Formula  Space group  System  Theory  Theoretical band-gap energy [eV]  experiment
ordered Cd0.5Zn0.5Se0.25Te0.75  Cm  fixed Mg2Zn2SeTe3 cell  DD-r²SCANH  1.82  -
gallium monosulfide  R-3m  -3% strain along the [11-20] axis, no transverse cell relaxation  DFT (LDA)  1.34  GaS (3-layer polytype, R-3m): band gap 2.55 eV (film, room-temperature photoluminescence)
AuPd  P-6m2  fixed PtPd cell  DFT (PBEsol)  0.00  -
YScCTe  P6_3mc  -  DFT (r2SCAN)  0.00  -